DFT results

Calculations on TaMo<sub>3</sub> (Immm) ([001] axis strained uniaxially by +2%) with EAM (force field) yield a mean atomic volume of 16.2 A^3/atom.

Calculations on VNi<sub>2</sub>Al (P4/mmm) with DFT-PBEsol yield a mean atomic volume of 11.6 A^3/atom.

With HSE06+D3, we obtain for C<sub>2</sub>Cl<sub>4</sub>N<sub>3</sub>P (Cmcm) ([001] axis strained uniaxially by -3%) a mean atomic volume of 20.0 A^3/atom.

Calculations on Cr<sub>4</sub>Al (I4/m) with DFT-PBEsol yield a mean atomic volume of 11.7 A^3/atom.

Calculations on ZnHg2SSe2 (Cmc21) with PET-MAD-S 1.6 (machine-learned potential) yield a mean atomic volume of 25.9 A^3/atom.

Calculations on Ag6AsPS6 (R3) (at 0.5 GPa) with PET-MAD-S 1.6 (machine-learned potential) yield a mean atomic volume of 21.2 A^3/atom.

With DFT-r2SCAN, we obtain for TaIr<sub>2</sub> (Cmmm) a mean atomic volume of 15.3 A^3/atom.

Calculations on Fe<sub>2</sub>GaC (P-6m2) ((10-10)-plane biaxial strain: -3%) with DFT-PBEsol yield a mean atomic volume of 10.0 A^3/atom.

Calculations on Fe3RuNi8 (C2/m) with DFT-PBEsol yield a mean atomic volume of 10.9 A^3/atom.

With DFT-r2SCAN, we obtain for L10 martensite FeNi<sub>2</sub>Ga (remark: doubtful: it relaxed to a cell whose proportions differ from the given one's by over 8%) a mean atomic volume of 11.6 A^3/atom.

With DFT-PBEsol, we obtain for Sr2AuCuP2 (P-6m2) a mean atomic volume of 21.4 A^3/atom.

With DFT-r2SCAN, we obtain for Ta<sub>11</sub>W (Cmmm) a mean atomic volume of 17.9 A^3/atom.

Calculations on HfMn<sub>2</sub>P<sub>2</sub> (I4/mmm) with DFT-PBEsol yield a mean atomic volume of 12.8 A^3/atom.

Calculations on Rb<sub>3</sub>BiAs<sub>6</sub>Se<sub>12</sub> (P-3) with DFT-r2SCAN yield a mean atomic volume of 31.7 A^3/atom.

With rVV10, we obtain for C28H22O2S4 (P21/c) (at 0.5 GPa) a mean atomic volume of 10.2 A^3/atom. In experiments on C28H22O2S4 (P21/c) at ambient pressure, the volume is 10.96 Å³/atom (173 K, diffraction).

With r2SCAN+rVV10, we obtain for Cd<sub>4</sub>SSe<sub>3</sub> (Pmm2) a mean atomic volume of 27.5 A^3/atom.

Calculations on HfZr4In (Cmmm) with rev-vdW-DF2 yield a mean atomic volume of 22.5 A^3/atom.

Calculations on LaNbP2 (R-3m) with PET-MAD-S 1.6 (machine-learned potential) yield a mean atomic volume of 20.8 A^3/atom.

Calculations on NiCuAg (Imma) (P = 4.5 GPa) with HISS yield a mean atomic volume of 12.9 A^3/atom.

With r2SCAN+rVV10, we obtain for Ta<sub>2</sub>WMoCo<sub>8</sub> (P3m1) a mean atomic volume of 12.4 A^3/atom.

Calculations on CBrN (I4mm) (at 2 GPa) with rev-vdW-DF2 yield a mean atomic volume of 21.4 A^3/atom.

With DFT-PBEsol, we obtain for Ac<sub>2</sub>HfN<sub>2</sub>S<sub>2</sub> (I4/mmm) a mean atomic volume of 19.6 A^3/atom.

Calculations on Ti10TaNb (C2/m) with DFT-HSE06 yield a mean atomic volume of 17.4 A^3/atom.

Calculations on NaLiSnF<sub>6</sub> (P312) with DFT (LDA) yield a mean atomic volume of 11.4 A^3/atom.

With DFT-PBEsol, we obtain for Cs<sub>2</sub>PbZn<sub>2</sub>S<sub>4</sub> (C2/m) a mean atomic volume of 26.8 A^3/atom.

With DFT-PBEsol, we obtain for Mg<sub>2</sub>Ge<sub>2</sub>P<sub>3</sub>As (Pm) ([001] axis strained uniaxially by -2%) a mean atomic volume of 22.6 A^3/atom.

Calculations on MgIr<sub>2</sub>CoC (P4/mmm) with MS-B86bl yield a mean atomic volume of 12.7 A^3/atom.

With DFT-PBEsol, we obtain for rhodium pernitride (RhN<sub>2</sub>) (Pnnm) ([010] axis strained uniaxially by +0.8%) a mean atomic volume of 9.1 A^3/atom.

With EAM (force field), we obtain for Pt3Cu3Al2 (Pmmm) (remark: doubtful: it relaxed to a cell whose proportions differ from the given one's by over 8%) a mean atomic volume of 13.6 A^3/atom.

With r2SCAN+D3(BJ), we obtain for C<sub>6</sub>H<sub>16</sub>O<sub>4</sub>P<sub>2</sub> (P-1) (P = 4 GPa) a mean atomic volume of 7.3 A^3/atom. In the lab, C6H16O4P2 (P-1) at ambient pressure shows a volume of 9.21 Å³/atom (294 K, diffraction).

With DFT-PBEsol, we obtain for Fe3B (Pnma) a mean atomic volume of 9.2 A^3/atom.

With DFT-r2SCAN, we obtain for Mn4N (Pm-3m) (+1.5% biaxial strain in the (110) plane) (remark: doubtful) a mean atomic volume of 12.9 A^3/atom. Experiment gives unstrained Mn4N (Pm-3m) a volume of 11.57 Å³/atom (diffraction).